Computed values

When Mn3AgN (space group No. 115) is calculated with rVV10, the D(E) averaged from about 0.4 eV below to about 0.4 eV above EF is 0.851 states/eV per atom and the maximum site-projected spin moment is 2.435 μB. As measured, Mn3AgN (Pm-3m) has an ordered moment of 3.1 μB (powder, for Mn, 4.2 K, neutron diffraction).

We ran r²SCAN on Pb7S6Se (space group No. 12) (+1% uniaxial strain along [001]) and found that its volume is 27.1 Å3/atom.